Calculated properties

[DFT (PBE)] Se in C2, monoclinic (remark: doubtful): volume = 28.9 Å³ per atom; vs measured: Se (P21/c): volume 28.47 Å³/atom (173 K, diffraction)
[DFT (PBEsol)] CuZnS₄ in P2₁/c, monoclinic: volume = 16.3 Å³ per atom
[EAM (force field)] Ta₄Cu₃PtAl₈ in Immm, orthorhombic (remark: doubtful: it relaxed to a cell whose proportions differ from the given one's by over 8%): volume = 15.8 Å³ per atom
[MACE-MPA-0 (machine-learned potential)] IrTe2 in C2/m: volume = 24.7 Å³ per atom; vs measured: IrTe2 (C2): volume 23.77 Å³/atom (100 K, diffraction)
[PET-OMat-S (machine-learned potential)] SnSi₃ in P3m1, trigonal: volume = 23.9 Å³ per atom
[DFT (PBEsol)] YScO₃ in P2₁/m, monoclinic: volume = 12.6 Å³ per atom
[r2SCAN meta-GGA] Y3AlO6 in R3: volume = 12.6 Å³ per atom
[SevenNet-l3i5 (machine-learned potential)] TiMoSi₂ in Pmn2₁, orthorhombic: volume = 14.6 Å³ per atom
[DFT (PBEsol)] HfZr₂TiO₈ in Pm, monoclinic: volume = 19.7 Å³ per atom
[rigid-ion Morse (force field)] ilmenite-type MgSnO₃ in R-3, rhombohedral: volume = 11.5 Å³ per atom
[LDA+U] hexagonal WO₃ in P6/mmm, hexagonal: volume = 14.9 Å³ per atom; vs measured: volume 14.99 Å³/atom (diffraction)
[SevenNet-l3i5 (machine-learned potential)] Cs2PtCl3I3 in R3m: volume = 39.6 Å³ per atom
[DFT (PBE)] SrZrO₃ in Imma, orthorhombic (remark: doubtful): volume = 14.1 Å³ per atom; vs measured: SrZrO3 (Pnma): volume 13.79 Å³/atom (diffraction)
[PET-OMat-S+D3(BJ) (machine-learned potential)] Cd₂As₃P in C2, monoclinic: volume = 24.1 Å³ per atom
[PBEsol+D3(BJ)] antifluorite Mg2Ge in Fm-3m: volume = 21.0 Å³ per atom
[PET-OMat-S (machine-learned potential)] Al₂InB₃Sb₅As in P1, triclinic: volume = 23.9 Å³ per atom